DFT results

Na2KCl3 [Immm, #71], +1% uniaxial strain along [100] | HSEsol | computed smallest direct gap: 6.264 eV
VNbTi2Si4 [Pmmm, #47] | DFT-PBE | formation energy: -0.42 eV/atom
double perovskite TaGaSr2O6 [Fm-3m, #225], +1% biaxial strain in the (110) plane | PET-OMat-S (machine-learned potential) | volume: 12.9 Å³/atom; vs expt.: unstrained TaGaSr2O6 (I4/m): volume 12.27 Å³/atom (298 K, diffraction)
Mo6SbS8 [R-3, #148] | DFT-PBEsol | lattice constant a: 9.079 Å | lattice constant c: 11.16 Å | density: 5.963 g/cm³ | mean distance to the nearest neighbour: 2.409 Å
SnNiAg2 [Pm, #6] | MACE-MPA-0 (machine-learned potential) | volume: 17.3 Å³/atom
NiCoGe [P3m1, #156], on the lattice of PdNiGe | DFT-PBE | net magnetic moment: 0.32 μB/atom
AlGaAsSb [R3m, #160], -2% biaxial strain in the (10-10) plane | PET-MAD-S 1.6 (machine-learned potential) (remark: without LO-TO splitting) | highest zone-center phonon frequency: 342 cm-1
CuIrF8 [Imm2, #44], -1.5% uniaxial strain along [100] | DFT-PBE | largest spin moment on one atom: 1.180 μB
face-centered cubic Pd, at 3 GPa | revTPSS | volume: 14.4 Å³/atom; vs expt.: Pd (Fm-3m) at ambient pressure: volume 14.71 Å³/atom (diffraction)
NaCl-type RbI, at 1 GPa | GW (G₀W₀@LDA) | computed smallest direct gap: 5.988 eV; vs expt.: RbI (NaCl structure, Fm-3m) at ambient pressure: band gap 6.15 eV
TiSnSr2O6 [P4/mmm, #123] | SevenNet-0 (machine-learned potential) | volume: 13.1 Å³/atom
TaNbN2 [P-6m2], P-6m2 order with 62% unlike pairs | DFT-r2SCAN | computed band gap: 0.00 eV
Ga3N2P [P3m1, #156], +2.4% biaxial strain in the (0001) plane | DFT-r2SCAN | density of states within about 0.4 eV of the Fermi level: 0.036 states/eV per atom | energy relative to the unstrained cell: 14.02 meV/atom | mean in-plane stress, positive in tension: 6.418 GPa
AlBNAs [P-6m2, #187], +1% biaxial strain in the (0001) plane | DFT (LDA) | volume: 15.4 Å³/atom
As2Se3, 2D slab, +2.4% uniaxial strain in its plane, at right angles to a shortest lattice vector | DFT-PBE | computed smallest direct gap: 0.888 eV
Ni3Pt2Co4Fe5 [P4mm, #99] | SevenNet-l3i5 (machine-learned potential) (remark: doubtful: it relaxed to a cell whose proportions differ from the given one's by over 8%) | volume: 11.9 Å³/atom
Ta2Nb2VN5 [C2/m], at 9 GPa | LAK | density of states within about 0.2 eV of the Fermi level: 0.422 states/eV per atom
PtRh [R-3m, #166], +2.4% shear strain between [1-100] and [11-20] | DFT-PBEsol | density of states within about 0.2 eV of the Fermi level: 1.674 states/eV per atom | mean Fermi velocity: 4.349 10⁵ m/s | energy relative to the unstrained cell: 2.788 meV/atom | shear stress: 2.670 GPa
AgRbCl2 [P-3m1, #164] | DFT-PBEsol | density: 4.185 g/cm³ | mean distance to the nearest neighbour: 2.879 Å | lattice constant a: 4.119 Å | lattice constant c: 7.137 Å | mean distance from the Cl site to its 3 nearest neighbours: 2.771 Å
L12 Pt3Pd | PET-OMat-S (machine-learned potential) | shear modulus (Hill average): 41.69 GPa | Young's modulus (Hill average): 117.8 GPa | elastic constant C11: 251.9 GPa | elastic constant C12: 211.1 GPa | elastic constant C44: 67.03 GPa | Poisson's ratio (Hill average): 0.413
Zn2Na [P6/mmm, #191] | PET-OMAD-S (machine-learned potential) | elastic constant C44: 16.03 GPa | Poisson's ratio (Hill average): 0.253 | longitudinal speed of sound in a polycrystal: 3.544 km/s | transverse speed of sound in a polycrystal: 2.039 km/s | elastic Debye temperature: 257.9 K
YAg [Pm-3m] | DFT (LDA) | volume: 22.1 Å³/atom; vs expt.: volume 23.52 Å³/atom (diffraction)
Ge2PtS4Se2 [P-3m1, #164] | rev-vdW-DF2 | density: 5.699 g/cm³ | mean distance to the nearest neighbour: 2.468 Å | lattice constant a: 3.557 Å | lattice constant c: 16.66 Å | mean distance from the Ge site to its 6 nearest neighbours: 2.517 Å
Ga4ScYN6 [Cm, #8], +1.6% biaxial strain in the (100) plane, other dimensions held | B3LYP | computed band gap: 4.11 eV